DFT results

DFT (r2SCAN) gives tetragonal Ti2NiSi [P4/mmm] an energy of formation of -0.53 eV/atom.
DFT (r2SCAN) gives SrMgPd2 [R-3m] a density of states within about 0.2 eV of the Fermi level of 0.402 states/eV per atom, a mean Fermi velocity of 5.993 10⁵ m/s, a Drude plasma energy (mean over directions) of 5.155 eV, a Drude plasma energy (in the basal plane) of 5.717 eV, a Drude plasma energy (along c) of 3.788 eV and a resistivity times mean free path, ρλ (mean over directions) of 14.15 10⁻¹⁶ Ω m².
DFT-PBEsol gives tetragonal Fr2MnI2Cl4 [I4/mmm] (+0.5% biaxial strain in the (001) plane) a net moment of 0.33 μB/atom.
vdW-DF2 predicts that rhombohedral HgSnF6 [R-3] has a calculated smallest direct gap of 2.260 eV.
rVV10 predicts that rhombohedral ordered Zr0.25Ti0.75Te2 [R-3m] (-1.5% uniaxial strain along [1-100]) has a density of states within about 0.4 eV of the Fermi level of 0.516 states/eV per atom, an energy relative to the unstrained cell of 1.055 meV/atom and a uniaxial stress, positive in tension of -0.912 GPa.
rVV10 predicts that ZrSnS3Se [P3m1] has a calculated band gap of 0.55 eV.
Stillinger-Weber (force field) gives rhombohedral ordered Hg0.4Zn0.6S0.6Se0.4 [R3m] a shear modulus (Hill average) of 25.76 GPa, a Young's modulus (Hill average) of 69.19 GPa, an elastic constant C11 of 103.5 GPa, an elastic constant C12 of 55.72 GPa, an elastic constant C13 of 55.24 GPa and an elastic constant C33 of 123.7 GPa.
TM predicts that Ca3SeSi2C [Cmmm] (remark: doubtful: the cell and its end members may not have kept one structure) has an energy of mixing from Ca3SeC3 and Ca3SeSi3 in the Cmmm structure of 5.879 meV/atom.
HISS predicts that trigonal In2Ga4PBi5 [P3m1] has a volume of 31.2 Å³/atom.
hybrid DFT (HSE06) predicts that GeCu2O4 [Fddd] (-1% biaxial strain in the (110) plane) has a lattice constant a of 5.554 Å, a lattice constant c of 9.817 Å, a density of 5.785 g/cm³, a mean distance to the nearest neighbour of 1.811 Å, a shortest distance from Cu to its first shell of neighbours of 1.928 Å and a longest distance from Cu to its first shell of neighbours of 1.947 Å.
vdW-DF3-opt1 gives nine-layer rhombohedral barium ruthenium trioxide (-3.6% uniaxial strain along [11-20]) an energy relative to the unstrained cell of 9.022 meV/atom and a uniaxial stress, positive in tension of -5.914 GPa.
GAM gives Rb5AgO2Te [P4/mmm] a shear modulus (Hill average) of 3.74 GPa, a Young's modulus (Hill average) of 10.51 GPa, an elastic constant C11 of 32.71 GPa, an elastic constant C12 of 7.68 GPa, an elastic constant C13 of 12.21 GPa and an elastic constant C33 of 38.99 GPa.
hybrid DFT (HSE06) gives tetragonal RuRh4Al5 [P4/m] (remark: doubtful: it includes the strain energy of another functional's geometry) an energy of formation of -1.31 eV/atom.
SevenNet-0 (machine-learned potential) gives SrPbO3 [R-3] a bulk modulus of 94 GPa.
HISS predicts that monoclinic SrCa5O6 [C2/m] (-1.5% biaxial strain in the (001) plane) has a calculated band gap of 6.02 eV.
DFT (r2SCAN) predicts that Lu2Si2O7 [C2/m] (-1.5% biaxial strain in the (100) plane) has a static permittivity of 8.5.
DFT (r2SCAN) gives tetragonal Li3SbSe4 [I-42m] an energy of formation of -0.90 eV/atom.
optB88-vdW predicts that orthorhombic Cd3Hg3Se2Te4 [C222] (remark: doubtful: it includes the strain energy of another functional's geometry) has an energy of formation of -0.26 eV/atom.
DFT-PBEsol predicts that RbAlPH [P63mc] has a mean electron mass of 0.43 m_e.
DFT (r2SCAN) gives PtNiGeSi [Pmn21] a volume of 14.3 Å³/atom.
DFT (r2SCAN) predicts that tetragonal Cs2TiBr5I [I4mm] (+1% biaxial strain in the (110) plane) has a lowest optical phonon at the zone centre (negative if imaginary) of 27.02 cm⁻¹, a mean electronic relative permittivity of 3.688 and a long-wavelength refractive index (mean over directions) of 1.921.
DFT-PBEsol predicts that Cs3RbSe2 [P-4m2] (on the lattice of Cs3RbTe2) has a calculated band gap of 1.49 eV.
DFT (r2SCAN) predicts that orthorhombic KAu2PSe4 [I222] (at 3 GPa) (remark: without LO-TO splitting) has a top optical phonon of 426 cm-1.
AM05 gives L10 AuCu a volume of 14.2 Å³/atom. In experiments on AuCu (P4/mmm), the volume is 14.39 Å³/atom (diffraction).
SCAN+rVV10 predicts that Zr2RuCo3 [R-3m] (remark: doubtful: the cells may be in different spin or electronic states, so their differences needn't come from the stated change) has a volume of 13.9 Å³/atom.
hybrid DFT (HSE06) predicts that MnAl2Si [P63/mmc] has a calculated band gap of 0.00 eV.
DFT-PBEsol predicts that monoclinic Li2PbBr4 [C2/m] has a hole mass (harmonic mean over directions) of 0.865 m_e, a shear modulus (Hill average) of 4.20 GPa, a Young's modulus (Hill average) of 10.82 GPa, a Poisson's ratio (Hill average) of 0.288 and a longitudinal speed of sound in a polycrystal of 1.792 km/s.
EAM (force field) gives trigonal Ag3CuAl2 [P3m1] a bulk modulus of 102 GPa.
DFT (r2SCAN) gives monoclinic AgPt2Si [C2/m] (on the lattice of RhPt2Si) a density of states within about 0.2 eV of the Fermi level of 0.255 states/eV per atom.
hybrid DFT (HSE06) gives rhombohedral Sc2In2O [R-3m] (remark: doubtful: it includes the strain energy of another functional's geometry) an energy of formation of -1.36 eV/atom.
MACE-MPA-0 (machine-learned potential) gives tetragonal IrPd3Al4 [P4/mmm] a volume of 14.2 Å³/atom.
PET-OMat-S (machine-learned potential) predicts that monoclinic ZrVC [P21/m] has an energy of formation of -0.45 eV/atom.